Calculated properties

Experiment gives Al2MgO4 (Fd-3m) a longitudinal speed of sound of 9.93 km/s (spinel, isotropic polycrystalline average), a transverse speed of sound of 5.62 km/s (Voigt-Reuss-Hill average of measured elastic constants) and a Debye temperature of 884 K (spinel, from elastic constants). According to vdW-DF-cx, normal spinel Al2MgO4 has a sound velocity, longitudinal of 9.50 km s⁻¹, a S-wave velocity V_S of 5.26 km s⁻¹ and a Debye temperature T_D of 809 K. According to r²SCAN0, KTP-type TlTiO5P (remark: of the electrons alone, at long wavelengths) has a n of 1.94 and a birefringence δ of 0.0609. According to DFT-PBE, rhombohedral B4C has a c33 of 522 GPa, a c44 of 144 GPa and a c66 of 192 GPa. According to DFT (r2SCAN), Ga5Ba4LiSe12 (P-421c, No. 114) has a cohesive energy E_coh of 3.91 eV per atom. At the revPBE level, tetragonal VEuO4 (I41/amd, No. 141) shows a net magnetic moment μ of 1.0 Bohr magnetons per atom. Experimentally, Ti3Na2O7 (P21/m) has an optical gap of 3.7 eV (pristine, undoped, UV-vis diffuse reflectance). According to DD-RSH-CAM, Ti3Na2O7 (P21/m, No. 11) (based on the r2SCAN crystal structure) has a theoretical smallest direct gap of 6.52 eV. In the lab, In4Se3 (Pnnm) shows a longitudinal speed of sound of 3.15 km/s (polycrystal, ultrasonic measurement), a transverse speed of sound of 1.81 km/s (polycrystal, ultrasonic measurement) and a Debye temperature of 198 K (from elastic constants, ultrasonic pulse-echo). According to optB86b-vdW, In4Se3 (Pnnm) has a sound velocity, longitudinal of 3.05 km s⁻¹, a S-wave velocity V_S of 1.69 km s⁻¹ and a Debye temperature T_D of 182 K. According to revPBE+D3, HfPtSn (F-43m) has a theoretical E_gap of 0.9 eV. As measured, TiBi12O20 (I23) has a band gap of 3.1 eV (sillenite, single crystal). According to vdW-DF2, sillenite TiBi12O20 has a theoretical E_gap of 2.3 eV. At the HSE06+D3 level, sphalerite-type CuF shows a volume of 14 Å³ per atom. As measured, Ag2Te (P21/c) has a formation enthalpy of -36 kJ/mol (monoclinic, 298 K). According to PBE0, β-Ag2Te (P21/c, No. 14) has a heat of formation of -0.2 eV per atom. When V2O3 (R-3c) is measured, the longitudinal speed of sound is 7.517 km/s (α-Al2O3 type (trigonal), single crystal, 273 K, Hill average, ultrasonic pulse), the transverse speed of sound is 4.058 km/s (α-Al2O3 type (trigonal), single crystal, 273 K, Hill average, ultrasonic pulse) and the Debye temperature is 621.3 K (α-Al2O3 type (trigonal), single crystal, 273 K, from elastic constants, from Hill average moduli, ultrasonic pulse). At the vdW-DF3-opt2 level, corundum-type V2O3 shows a sound velocity, longitudinal of 8.75 km s⁻¹, a S-wave velocity V_S of 4.73 km s⁻¹ and a Debye temperature T_D of 736 K. In the lab, NiS (R3m) shows a = 9.62, c = 3.16 Å (millerite). At the r²SCAN+D4 level, β-NiS shows an a of 9.467 Å and a lattice constant c of 3.119 Å. According to DFT (r2SCAN), zinc-blende BAs has a c33 of 287 GPa. At the LAK level, VNaSi2O6 pyroxene shows a c33 of 299 GPa, a c44 of 71.6 GPa and a c66 of 102 GPa. Experiment gives SnMnNi2 (Fm-3m) a = 6.057 Å (Cu2MnAl type). According to BEEF-vdW, L21 SnMnNi2 has an a of 6.102 Å. In the lab, BaPdI4O12 (P1) shows a band gap of 1.97 eV (UV-vis diffuse reflectance). At the r²SCAN with independent particles and HSE06's gap, where absorption reaches 1 per μm level, BaPdI4O12 (P1, No. 1) (based on the r2SCAN crystal structure) (remark: by direct transitions alone, 0.09 eV above the indirect gap) shows a theoretical optical band gap energy of 3.95 eV. Experimentally, Tl3PS4 (Pnma) has a volume of 26.53 Å³/atom (diffraction). According to rev-vdW-DF2, Tl3PS4 (Pnma) has a volume of 27 Å³ per atom. At the PBE+D3 level, ThSi2-type BaGe2 shows a heat of formation of -0.6 eV per atom. Measurements on Cr2FeO4 (Fd-3m) find a C44 of 117 GPa (chromite, spinel, single crystal, 298 K). At the rVV10 level, Cr2FeO4 (Fd-3m, No. 227) shows a c33 of 230 GPa, a c44 of 72.7 GPa and a c66 of 72.7 GPa. Measurements on Y3Ga5O12 (Ia-3d) find a static permittivity of 11.56 (microwave dielectric ceramic). According to revPBE, Y3Ga5O12 (Ia-3d) has a static dielectric constant κ of 15. At the DFT (LDA) level, NaV2O5 (Pmmn) shows a net magnetic moment μ of 0.0 Bohr magnetons per atom. According to DFT-PBEsol, spinel Cr2CdO4 (Fd-3m, No. 227) (remark: in its own antiferromagnetic order) has a net magnetic moment μ of 0.0 Bohr magnetons per atom. As measured, LiAlO2 (P41212) has a volume of 10.43 Å³/atom (345 K, diffraction). At the PBE0 level, LiAlO2 (P41212) shows a volume of 10 Å³ per atom. Experiment gives Na2SO3 (P-3) a volume of 13.10 Å³/atom (diffraction). According to vdW-DF-cx, Na2SO3 (P-3, No. 147) has a volume of 13 Å³ per atom. At the vdW-DF-cx level, MoSi2-type CuHf2 shows a heat of formation of -0.2 eV per atom. According to BLYP, HfCs2F6 (P-3m1, No. 164) (remark: the highest of several in any direction) has an ω_LO(Γ) of 497 cm-1. According to DFT (r2SCAN), Mg7Si4O16H2 (C2, No. 5) has a shear modulus (isotropic average) of 96.3 GPa, an isotropic Young's modulus of 237 GPa and an isotropic Poisson's ratio of 0.230. In experiments on In2Te3 (F-43m), the formation enthalpy is -45.8 kcal/mol, or -0.397 eV/atom (298 K). According to r²SCAN, corrected for spin-orbit coupling, In2Te3 (Imm2, No. 44) has a heat of formation of -0.4 eV per atom. Experimentally, LaN (Fm-3m) has a volume of 18.50 Å³/atom (diffraction). At the optB86b-vdW level, B1 LaN shows a volume of 18 Å³ per atom. At the MS2 level, HgIn2Se4 (I-4) shows a heat of formation of -0.4 eV per atom. Experimentally, Cs2In2Te6O16 (P-1) has a volume of 17.95 Å³/atom (298 K, diffraction). At the DFT (r2SCAN) level, Cs2In2Te6O16 (P-1, No. 2) shows a volume of 18 Å³ per atom.